First-principles data

Co2PtPd in P4/mmm (+0.5% strain applied along the [001] axis) was studied in PBEsol, where its V/N equals 12.8 Å^3/atom. Within MACE-MPA-0+D3(BJ) (machine-learned potential), CsKO8BrCl in R3m is found to have a V/N of 18.4 Å^3/atom. Within PBEsol, LiIO3 in P63 (-1% uniaxial strain along [0001]) is found to have a V/N of 12.7 Å^3/atom. In experiments on unstrained LiIO3 (P63), the volume is 13.44 Å³/atom (diffraction). Within PET-OMat-S (machine-learned potential), Sc5PdSi4 in P4/mmm is found to have a V/N of 18.0 Å^3/atom. SnInO4 in I-4m2 (-1.2% biaxial strain in the (110) plane) was studied in PET-OMat-S (machine-learned potential), where its V/N equals 15.0 Å^3/atom. gamma′-Pt3Al was studied in LDA, where its V/N equals 14.3 Å^3/atom. Within r2SCAN, Y5ScZn6 in Immm is found to have a V/N of 21.9 Å^3/atom. Within PET-MAD-S 1.6 (machine-learned potential), TiNbN2 in P4/mmm ((001)-plane biaxial strain: -0.8%) is found to have a V/N of 10.1 Å^3/atom. Mg3LuTe4 in Cmmm was studied in r2SCAN, where its V/N equals 27.2 Å^3/atom. Within rev-vdW-DF2, PtMo2Te3Se3 in R3 is found to have a V/N of 23.4 Å^3/atom. La2Te2S in R-3m was studied in HSE06+D3, where its V/N equals 35.7 Å^3/atom. Within PBEsol, BaSr2CaHf2Ti2O12 in R3m is found to have a V/N of 12.9 Å^3/atom. Within PBEsol, hafnium titanate (HfTiO4) in Pc is found to have a V/N of 10.7 Å^3/atom. Within r²SCAN+D3(BJ), carbon dioxide (CO2) in P42/mnm (at a pressure of 4 GPa) is found to have a V/N of 11.3 Å^3/atom. In experiments on CO2 (Pa-3) at ambient pressure, the volume is 14.82 Å³/atom (150 K, diffraction). Rh5Cu2 in Immm (-1.2% strain applied along the [001] axis) was studied in PBEsol, where its V/N equals 12.9 Å^3/atom. Within r²SCAN+rVV10, Pd3Ni3Ag2AuGa6 in R3 is found to have a V/N of 15.3 Å^3/atom. La2Mo2C3 in C2/m was studied in PBEsol, where its V/N equals 16.8 Å^3/atom. Sc2TiInO6 in R3 was studied in r2SCAN, where its V/N equals 11.8 Å^3/atom. Ni2In-type strontium dihydride was studied in SCAN, where its V/N equals 13.8 Å^3/atom. Measurements on SrH2 (Pnma) find a volume of 14.93 Å³/atom (293 K, diffraction). Within r2SCAN, L12-ordered CoPt3 (+0.75% strain applied along the [110] axis) is found to have a V/N of 14.5 Å^3/atom. In the lab, unstrained CoPt3 (Pm-3m) shows a volume of 14.06 Å³/atom (diffraction). Within r2SCAN, Hf2Ti2In in Pmmm (+2% biaxial strain in the (001) plane) is found to have a V/N of 20.6 Å^3/atom. Within PBEsol, YPd2Sn2 in I4/mmm is found to have a V/N of 21.4 Å^3/atom. Sr2MnWO6 in P21/c was studied in HSE06 (remark: not the ground state), where its V/N equals 12.9 Å^3/atom. In the lab, it shows a volume of 12.92 Å³/atom (diffraction). Within SevenNet-0 (machine-learned potential), Ba2Lu2Se5 in Ima2 is found to have a V/N of 33.7 Å^3/atom. Within PBEsol, Zr3Pd4In2 in P-3m1 is found to have a V/N of 17.9 Å^3/atom. cubic calcium zirconium oxide in Pm-3m was studied in WC, where its V/N equals 13.8 Å^3/atom. In the lab, it shows a volume of 12.99 Å³/atom (diffraction). rock salt indium(III) nitride in Fm-3m was studied in HSE06, where its V/N equals 12.5 Å^3/atom. Experiment gives InN (P63mc) a volume of 15.39 Å³/atom (diffraction). Sc5IrIn4 in P4/mmm was studied in PBEsol, where its V/N equals 20.6 Å^3/atom. Ti2MnIr2CoAl2 in P-4m2 was studied in AM05, where its V/N equals 13.0 Å^3/atom. C4H9NO4Se in Pc was studied in r²SCAN+D3(BJ)-ATM, where its V/N equals 9.7 Å^3/atom. Cr3Co13 in Amm2 was studied in PBEsol (remark: doubtful), where its V/N equals 10.3 Å^3/atom. Ge2As2Te5 in P-3m1 (+0.5% strain applied along the [0001] axis) was studied in rev-vdW-DF2, where its V/N equals 27.7 Å^3/atom.